When GaAlP2 (space group P3m1) (at 1 GPa) is calculated with DFT-PBEsol (remark: without LO-TO splitting), the highest zone-center phonon frequency is 444 cm⁻¹.
We ran PET-OMat-S (machine-learned potential) on rhombohedral MnHgSSe (space group R3m) (remark: without LO-TO splitting) and found that its highest zone-center phonon frequency is 341 cm⁻¹.
We ran PET-MAD-S 1.6 (machine-learned potential) on trigonal ordered Si0.5Ge0.5 (space group P3m1) ((10-10) plane strained biaxially by +2%, remaining dimensions unchanged) (remark: without LO-TO splitting) and found that its highest zone-center phonon frequency is 468 cm⁻¹. When Si0.5Ge0.5 (diamond-type random alloy, Fd-3m) is measured, the highest zone-centre phonon is 490 cm⁻¹ (film, 300 K, Raman scattering).
We ran MACE-MPA-0 (machine-learned potential) on Mo2CoNi2 (space group I4mm) (remark: without LO-TO splitting) and found that its highest zone-center phonon frequency is 232 cm⁻¹.